intermetallic Fe3CoPt4Ni4 in Pmm2, no. 25, [100] axis strained uniaxially by +2% | EAM (force field) | volume 12 Å³/atom
Co4GeSi3 in R3, no. 146 | r²SCAN | volume 11 Å³/atom
fcc Ir | r²SCAN | volume 14 Å³/atom; vs measured: volume = 14.15 Å³/atom (diffraction)
lithium iron nickel oxide Li2FeNiO4 in I-4m2, no. 119, -0.8% equibiaxial strain in (110) | SevenNet-0 (machine-learned potential) | volume 9 Å³/atom
rock-salt TiC in Fm-3m | optB88-vdW | volume 10 Å³/atom; vs measured: volume = 10.13 Å³/atom (diffraction)
Ti3V2Si3 in P63/mcm, -1.5% biaxial strain in the (10-10) plane | CHGNet 0.3.0 (machine-learned potential) | volume 14 Å³/atom
O3PbSb in Pm-3m, no. 221 | SevenNet-l3i5 (machine-learned potential) | volume 15 Å³/atom
yttrium indium nitride Y2In3N5 in R-3m, no. 166 | AM05 | volume 13 Å³/atom
shandite-type Ni3S2Sn2, +1% equibiaxial strain in (10-10) | PBEsol | volume 16 Å³/atom; vs measured: unstrained Ni3S2Sn2 (R-3m): volume = 16.19 Å³/atom (diffraction)
Au2S4SiZn in I-42m, no. 121, under 2 GPa | PBEsol | volume 20 Å³/atom
CuF2 in Pbca, +1% uniaxial strain along [100] | LDA+U | volume 10 Å³/atom; vs measured: unstrained CuF2 (P21/c): volume = 11.45 Å³/atom (diffraction)
tin silicide SnSi2 in Cm, no. 8 | PBE | volume 25 Å³/atom
ferroelectric orthorhombic O2Zr, under 7.5 GPa | r²SCAN | volume 11 Å³/atom; vs measured: O2Zr (Pca21) at ambient pressure: volume = 11.28 Å³/atom (diffraction)
GeO2Sn in Pmn2_1, no. 31 | rev-vdW-DF2 | volume 18 Å³/atom
BaSrTi2O6 in Fm-3m, +3% uniaxial strain along [111] | CHGNet 0.3.0 (machine-learned potential) | volume 13 Å³/atom
WSSe in P-6m2 | PBE+D3(BJ) | volume 19 Å³/atom
ClGa2N in P3m1, no. 156 | rVV10 | volume 20 Å³/atom
lanthanum scandium oxide LaScO3 in C2/m, no. 12, -0.5% equibiaxial strain in (100) | r²SCAN | volume 16 Å³/atom; vs measured: unstrained LaScO3 (Pnma): volume = 13.31 Å³/atom (diffraction)
GeO6Si2 in C2, no. 5, [001] axis strained uniaxially by +2% | rigid-ion Morse (force field) | volume 14 Å³/atom
CdO4SiZn in Pmc2_1, no. 26 | PBEsol | volume 10 Å³/atom
BiIn3O6 in R3 | PBEsol | volume 14 Å³/atom
aluminum nitride AlN in P6_3/mmc, no. 194 | PBE | volume 9 Å³/atom; vs measured: AlN (P63mc): volume = 10.43 Å³/atom (diffraction)
Li2AgBi in F-43m, +1.5% uniaxial strain along [001] | PBEsol | volume 19 Å³/atom; vs measured: unstrained Li2AgBi (F-43m): volume = 19.10 Å³/atom (diffraction)
Pb2SeTe in Pm, no. 6, +1.5% equibiaxial strain in (010) | r²SCAN | volume 33 Å³/atom